Simulation summary

Compound & Symmetry & Theory & Remark & Average volume per atom [Å3/atom] & experimental value \\
\hline
AtBr$_{2}$Cl & Cmc2$_{1}$, orthorhombic & HSE06+D3(BJ) & - & 33.0 & - \\
IrRu$_{4}$Sc$_{6}$ & Imm2, orthorhombic & r2SCAN+SOC & - & 17.7 & - \\
B-Ta2O5 & C2/c & CHGNet 0.3.0 (machine-learned potential) & - & 12.5 & Ta2O5 (Pmmm): volume 12.73 Å³/atom (diffraction) \\
N$_{2}$TiV$_{3}$ & Imma, orthorhombic & GFN1-xTB (tight binding) & - & 10.4 & - \\
BaCuLa$_{2}$ & P$\bar{3}$m1, trigonal & HSE & - & 40.0 & - \\
PdSn & P6$_{3}$/mmc, hexagonal & PET-MAD-S 1.6 (machine-learned potential) & - & 20.2 & PdSn (Pnma): volume 18.74 Å³/atom (diffraction) \\
CaPd4Zn2 & I4/mmm & r²SCAN & - & 16.5 & - \\
Hf$_{2}$Se$_{8}$TiZr & C2/m, monoclinic & rVV10 & - & 25.1 & - \\
YRuRhSn & F-43m & GGA-PBEsol & - & 17.4 & - \\
Lu2ZrO5 & Cmcm & GGA-PBEsol & - & 14.8 & - \\
RbAgCdSe2 & I-4m2 & GGA-PBEsol & - & 26.4 & - \\
Ag$_{2}$BaSSeSnTe$_{2}$ & P1, triclinic & GGA-PBEsol & - & 29.1 & - \\
Se$_{3}$Ti$_{2}$ & P2$_{1}$/m, monoclinic & PET-OMat-S (machine-learned potential) & - & 20.6 & - \\
C$_{3}$Si$_{2}$Sn$_{3}$ & Cm, monoclinic & GGA-PBEsol & - & 16.6 & - \\
Al$_{2}$Cd$_{4}$Fe & C2/m, monoclinic & GGA-PBEsol & - & 18.1 & - \\
NbV2W3Mo6 & Cmmm & PET-OMAD-S (machine-learned potential) & - & 15.2 & - \\
SnGeC4Si2 & I-4 & SevenNet-0 (machine-learned potential) & - & 12.3 & - \\
Cd4ZnS5 & Imm2 & r²SCAN & - & 24.2 & - \\
FeSe$_{2}$Ti$_{3}$Zr$_{3}$ & P31m, trigonal & r²SCAN & - & 17.5 & - \\
Al$_{3}$GaN$_{4}$ & I$\bar{4}$2m, tetragonal & GGA-PBEsol & - & 10.7 & - \\
Ca$_{3}$P$_{4}$Pd$_{4}$Sr & Pmm2, orthorhombic & HISS & - & 20.4 & - \\
MgRh$_{2}$Si & Fm$\bar{3}$m, cubic & HSE & - & 13.1 & - \\
Sb$_{2}$Ti$_{5}$Zn & I4/mcm, tetragonal & MACE-MPA-0 (machine-learned potential) & - & 17.6 & - \\
Si$_{6}$V$_{2}$W & C222, orthorhombic & MACE-MPA-0 (machine-learned potential) & - & 12.9 & - \\
NiO$_{3}$Sr & R$\bar{3}$m, rhombohedral & r²SCAN & - & 11.0 & - \\
GeLiPtY & F$\bar{4}$3m, cubic & r²SCAN & - & 17.2 & - \\
CsFeH$_{6}$MgRb & P3m1, trigonal & r²SCAN & - & 15.7 & - \\
La2YMn4Sn4 & Immm & r²SCAN & not the ground state & 24.2 & - \\
AlZn$_{7}$ & I4/mmm, tetragonal & GGA-PBEsol & - & 14.4 & - \\
Al$_{3}$In$_{2}$N$_{7}$Sc$_{2}$ & Cm, monoclinic & HSE & - & 10.5 & - \\
AlGaRhRuTa$_{2}$ & Amm2, orthorhombic & SevenNet-l3i5 (machine-learned potential) & - & 15.5 & - \\
GeHfIr & Pnma, orthorhombic & PET-OMAD-S (machine-learned potential) & - & 16.2 & - \\